DFT-r2SCAN predicts that Ti5Ge2N8 (space group R-3m) has an energy of formation of -1.33 eV/atom.
DFT-r2SCAN predicts that rhombohedral C6Hf3Ta7 (space group R-3m) has an energy of formation of -0.79 eV/atom.
DFT-r2SCAN gives orthorhombic B2TaW (space group Pmc21) an energy of formation of -0.63 eV/atom.
DFT-r2SCAN predicts that tetragonal As2La4NdO6P2Ru4 (space group I4mm) has an energy of formation of -2.35 eV/atom.
Experimentally, Cu2O5Y2 (Pna21) has a formation enthalpy of -2210 kJ/mol (powder, 298.15 K). r2SCAN+U gives orthorhombic Cu2O5Y2 (space group Pnma) an energy of formation of -2.51 eV/atom.
DFT-r2SCAN gives Ba3Al6Si2O16 (space group P1) an energy of formation of -3.27 eV/atom.
DFT-r2SCAN predicts that TaReB (space group Ima2) has an energy of formation of -0.49 eV/atom.
r2SCAN+rVV10 predicts that triclinic Ga7InLi8Te16 (space group P1) has an energy of formation of -0.71 eV/atom.
DFT-r2SCAN predicts that monoclinic Cd2InLiSb4 (space group Pc) has an energy of formation of -0.20 eV/atom.
r2SCAN+U predicts that monoclinic CuNi4O8 (space group Cm) has an energy of formation of -0.81 eV/atom.
DFT-r2SCAN predicts that cubic Ir2O7Sr2 (space group Fd-3m) has an energy of formation of -1.71 eV/atom.
r2SCAN+rVV10 gives orthorhombic AlAsSeZn (space group Pmm2) an energy of formation of -0.68 eV/atom.